Computed values

Au2Cs (P6/mmm); PBEsol; crystallographic density Dx: 9.139 g cm⁻³; mean nearest-neighbour distance: 3.020 Å; lattice parameter a: 4.628 Å; unit-cell parameter c: 5.160 Å; avg. NN distance at the Cs site (12 neighbors): 3.715 Å
Ni2Si2Zr (I4/mmm); PBEsol; crystallographic density Dx: 6.551 g cm⁻³; mean nearest-neighbour distance: 2.374 Å; lattice parameter a: 3.733 Å; unit-cell parameter c: 9.635 Å; avg. NN distance at the Ni site (4 neighbors): 2.247 Å; vs expt.: a = 3.75, c = 9.68 Å (diffraction)
FeSSe (P21212), 2 + 2 superlattice; PBEsol; crystallographic density Dx: 6.365 g cm⁻³; mean nearest-neighbour distance: 2.236 Å; lattice parameter a: 4.566 Å; b: 5.531 Å; unit-cell parameter c: 6.895 Å; average distance from Se to its 4 nearest neighbors: 2.350 Å
ordered Mg3Sb0.5As1.5 (Cm); PBEsol; crystallographic density Dx: 3.680 g cm⁻³; mean nearest-neighbour distance: 2.677 Å; lattice parameter a: 15.51 Å; b: 4.349 Å; unit-cell parameter c: 7.495 Å; ∠(a, c) of the conventional cell: 118.5 deg
AgCu2Ir (P3m1); PBEsol; crystallographic density Dx: 13.12 g cm⁻³; mean nearest-neighbour distance: 2.574 Å; lattice parameter a: 2.672 Å; unit-cell parameter c: 8.748 Å; avg. NN distance at the Ir site (12 neighbors): 2.712 Å
MgTi2 (P63/mmc); PBEsol; crystallographic density Dx: 3.728 g cm⁻³; mean nearest-neighbour distance: 2.741 Å; lattice parameter a: 4.660 Å; unit-cell parameter c: 5.686 Å; avg. NN distance at the Mg site (11 neighbors): 2.910 Å
hexagonal niobium diboride; PBEsol; crystallographic density Dx: 6.968 g cm⁻³; mean nearest-neighbour distance: 2.001 Å; lattice parameter a: 3.096 Å; unit-cell parameter c: 3.288 Å; avg. NN distance at the Nb site (12 neighbors): 2.429 Å; vs expt.: density 7 g/cm³ (ε, hexagonal, theoretical density from lattice), a = 3.086 Å (hexagonal)
Ge3Hf4S4Si (I-42m); PBEsol; crystallographic density Dx: 9.033 g cm⁻³; mean nearest-neighbour distance: 2.608 Å; lattice parameter a: 5.043 Å; unit-cell parameter c: 15.73 Å; average distance from Si to its 8 nearest neighbors: 2.655 Å; average distance from Ge to its 8 nearest neighbors: 2.662 Å
body-centered cubic vanadium; PBEsol; crystallographic density Dx: 6.525 g cm⁻³; mean nearest-neighbour distance: 2.563 Å; lattice parameter a: 2.960 Å; avg. NN distance at the V site (8 neighbors): 2.563 Å; vs expt.: density 6.1 g/cm³ (at STP), a = 3.028 Å (contains 0.038 wt% O and 0.021 wt% N, X-ray diffraction)
CaSb2Sn2 (P-3m1); r2SCAN; crystallographic density Dx: 5.381 g cm⁻³; mean nearest-neighbour distance: 3.082 Å; lattice parameter a: 5.299 Å; unit-cell parameter c: 6.612 Å; avg. NN distance at the Sn site (4 neighbors): 3.063 Å
Ag (Fm-3m); PBEsol; crystallographic density Dx: 10.73 g cm⁻³; mean nearest-neighbour distance: 2.868 Å; lattice parameter a: 4.056 Å; avg. NN distance at the Ag site (12 neighbors): 2.868 Å; vs expt.: density 10.5 g/cm³ (cubic close-packed), a = 4.08 Å (cubic, 300 K)
L12 Ag3Au (Pm-3m); PBEsol; crystallographic density Dx: 12.92 g cm⁻³; mean nearest-neighbour distance: 2.870 Å; lattice parameter a: 4.059 Å; avg. NN distance at the Au site (12 neighbors): 2.870 Å